DFT (PBEsol) predicts that a neutral O interstitial in HfZrC2 in R-3m (28-atom cell, from the pure elements) (remark: doubtful) has a formation enthalpy of 0.75 eV.
MACE-MPA-0 (machine-learned potential) predicts that Ti3Co3GeSi2 in P-62m, No. 189 has a c44 of 115.8 GPa and an isotropic Poisson ratio (VRH) of 0.316.
PW91 predicts that neutral Te_S in a sheet of Ga6Te3SeS2 (supercell of 36 atoms) (remark: doubtful) has a valence band maximum below the vacuum level of 5.16 eV.
revPBE gives the (100) surface of ZrWTe8 in P422 (19.4 Å film) a workfunction of 4.55 eV.
When Hf0.5Ti0.5O2 (Pbcn) is measured, the density is 7.21 g/cm³. DFT (PBE) gives ordered Hf0.5Ti0.5O2 in Pc, No. 7 a mass per unit volume of 7.300 g cm⁻³, an average nearest-neighbor distance of 1.919 angstrom, a lattice constant a of 4.972 angstrom, a b of 4.977 angstrom, a unit cell dimension c of 5.372 angstrom and an angle between the a and c axes of the conventional cell of 96.48 °.
DFT-LDA gives SnPtS4 in P2/m a volume of 19.4 A^3/atom.
DFT (PBEsol) gives the (010) HfZrTiN3 surface in Imm2, No. 44 (4.4 Å thick layer) an average nearest-neighbor distance of 2.141 angstrom, a slab thickness d between the centres of the outermost atoms of 2.436 angstrom and a shortest interatomic distance of 2.106 angstrom.
DFT (PBEsol) gives the (100) ordered Hf0.5Zr0.5O2 surface in P21, No. 4 (15.1 Å thick layer) a surface energy per unit area of 1.89 J/m².
PBE+D4 predicts that As4P3I3 in Cm, No. 8 (remark: doubtful: it includes the strain energy of another functional's geometry) has an E_form of -0.09 eV per atom.
DFT (PBE) gives the (11-20) ordered Ga0.4Al0.6As0.6Sb0.4 surface in R3m, No. 160 (6.2 Å thick layer) (remark: doubtful: it includes the strain energy of another functional's geometry) a surface energy per unit area of 0.55 J/m².
r2SCAN meta-GGA gives N_O (next to 1 Hf and 1 Zr) in ordered Hf0.25Zr0.75O2 in I-42m, No. 121 (on 1 of 16 sublattice sites) (remark: doubtful: it includes the strain energy of another functional's geometry) a substitutional energy of 5.66 eV.
Measurements on Li2Ca (Fd-3m) find a = 8.856 Å (diffraction). DFT (PBEsol) gives Li2Ca in Fd-3m, No. 227 a lattice constant a of 8.672 angstrom.